{"compound": "C20H14F4O4", "space_group": "P-1, triclinic", "method": "r2SCAN+rVV10", "2p-projected electron count per F site in the occupied bands": 5.3, "mean energy of the filled fluorine 2p states measured from the valence band edge [eV]": -5.58}
{"compound": "C16H12Cl4CuN2O5", "space_group": "P-1, triclinic", "method": "r2SCAN+rVV10", "mean Bader charge on nitrogen atoms [e]": -1.33, "mean Bader charge on hydrogen atoms [e]": 0.21, "mean Bader charge on copper atoms [e]": 1.21, "mean Bader charge on carbon atoms [e]": 0.38, "mean Bader charge on oxygen atoms [e]": -1.25, "mean Bader charge on chlorine atoms [e]": -0.23}
{"compound": "Ni2PdZn8", "space_group": "C2/m", "method": "r²SCAN", "plasma energy ħω_p [eV]": 6.04, "RMS Fermi velocity [×10⁵ m/s]": 8.49, "ρλ [×10⁻¹⁶ Ω m²]": 11.9, "minimum plasma frequency [eV]": 5.25, "maximum Drude plasma frequency [eV]": 6.79, "ρλ along the most favorable axis [×10⁻¹⁶ Ω m²]": 9.85}
{"compound": "francium lithium gallium fluoride Fr2LiGa3F12", "space_group": "R-3m, rhombohedral", "method": "HSE06", "computed Eg (direct) [eV]": 8.00, "bandgap calculated with spin–orbit coupling (SOC) [eV]": 7.72, "computed minimum vertical band gap in the presence of SOC [eV]": 7.72}
{"compound": "CsPtO3", "space_group": "P63/mmc", "method": "r²SCAN", "formation energy [eV atom⁻¹]": -0.96}
{"compound": "Pd-In compound PdIn6", "space_group": "P4/mmm, tetragonal", "method": "r²SCAN", "absorption cross section per unit volume of a small sphere in water from 400 to 700 nm [μm²/μm³]": 6.6, "absorption cross section per unit volume of a small sphere in water from 700 to 1350 nm [μm²/μm³]": 1.3}
{"compound": "AgCoSe2", "space_group": "P21/m", "method": "r²SCAN", "4d-projected electron count per Ag site in the occupied bands": 9.8, "centre of gravity of the occupied Ag 4d states with respect to the Fermi energy [eV]": -4.51, "3d-projected electron count per Co site in the occupied bands": 7.7, "centre of gravity of the occupied Co 3d states with respect to the Fermi energy [eV]": -1.98, "4p-projected electron count per Se site in the occupied bands": 4.5, "centre of gravity of the occupied Se 4p states with respect to the Fermi energy [eV]": -3.84}
{"compound": "PuSF", "space_group": "P4/nmm", "method": "HSE06", "computed E_gap [eV]": 0.36}
{"compound": "Ba-Mg-Zn compound BaMg2Zn2", "space_group": "I4/mmm, tetragonal", "method": "r²SCAN", "Mg quadrupolar coupling magnitude [MHz]": 2.65, "highest Mg NQR frequency [MHz]": 0.794, "electric field gradient Vzz at Zn [×10²¹ V/m²]": -2.48, "asymmetry parameter of the electric field gradient at Zn": 0.00, "Zn quadrupolar coupling magnitude [MHz]": 7.31, "highest Zn NQR frequency [MHz]": 2.19}
{"compound": "titanium oxide TiO2", "space_group": "Pnma, orthorhombic", "method": "r²SCAN", "Pugh ratio (K/G)": 1.02, "longitudinal sound velocity [km/s]": 4.48, "transverse sound velocity [km/s]": 2.92, "average sound velocity [km/s]": 3.20, "Debye temperature [K]": 375, "minimum lattice thermal conductivity [W/m·K]": 0.89, "experiment": "TiO2 (P42/mnm): Debye temperature 781 K (from elastic constants, from Voigt-Reuss-Hill speeds of measured elastic constants); TiO2 (rutile, P42/mnm): longitudinal speed of sound 9.21 km/s (isotropic polycrystalline average), transverse speed of sound 5.04 km/s"}
{"compound": "CdNiGe2O6", "space_group": "C2/c, monoclinic", "method": "r2SCAN+U", "shortest Ge–O distance [Å]": 1.72, "shortest Ni–O distance [Å]": 2.06, "shortest Cd–O distance [Å]": 2.23}
{"compound": "silver magnesium uranium selenide Ag3Mg2USe6", "space_group": "C2/m, monoclinic", "method": "r²SCAN", "computed Eg (direct) [eV]": 0.90, "bandgap calculated with spin–orbit coupling (SOC) [eV]": 0.79}